First-principles data

In experiments on Mn3Si (Fm-3m), the ordered moment is 0.19 μB (D0_3, for Mn, 4.2 K, B/D sites). We ran DFT (r2SCAN) on Mn3Si (space group Fm-3m, no. 225) and found that its spin magnetic moment of Mn is 3.08 Bohr magnetons.
When NbMn2 (space group P6_3/mmc, no. 194) is calculated with r2SCAN+rVV10, the cohesion energy is 4.63 eV/atom.
Measurements on ZnCr2O4 (Fd-3m) find a formation enthalpy of -1548.1 kJ/mol (298 K). When spinel ZnCr2O4 is calculated with BEEF-vdW, with its ensemble's spread, the formation energy per atom is -1.93 eV/atom.
In experiments on AgBiP2S6 (P-1), the band gap is 1.7 eV (powder, 295 K, diffuse reflectance). We ran B3LYP on AgBiP2S6 (space group P-1, no. 2) (after r2SCAN+rVV10 structural relaxation) (remark: it relaxed far from the starting structure) and found that its calculated bandgap energy is 2.33 eV.
When NaCl (Fm-3m) is measured, the longitudinal speed of sound is 4.55 km/s (halite, isotropic polycrystalline average), the transverse speed of sound is 2.71 km/s (rock salt) and the Debye temperature is 320 K (near absolute zero). We ran vdW-DF-cx on rock-salt NaCl (space group Fm-3m) and found that its longitudinal elastic wave velocity is 4.58 km s⁻¹, its transverse sound speed cT is 2.69 km s⁻¹ and its Debye temperature is 311 K.
We ran BEEF-vdW on chalcopyrite ZnSiP2 (space group I-42d, no. 122) and found that its elastic modulus C33 is 132 GPa, its elastic modulus C44 is 70.6 GPa and its elastic modulus C66 is 68.5 GPa.
Measurements on RbBi2 (Fd-3m) find a Debye temperature of 127 K (single crystal, calorimetric, low-temperature specific heat). When Laves phase RbBi2 is calculated with revPBE, the longitudinal elastic wave velocity is 2.27 km s⁻¹, the transverse sound speed cT is 1.09 km s⁻¹ and the Debye temperature is 107 K.
In experiments on GeS2 (P21/c), the formation enthalpy is -125 kJ/mol, or -0.431 eV per atom (at 298 K, by fluorine bomb calorimetry). When beta-GeS2 is calculated with OFR2, the formation energy per atom is -0.36 eV/atom.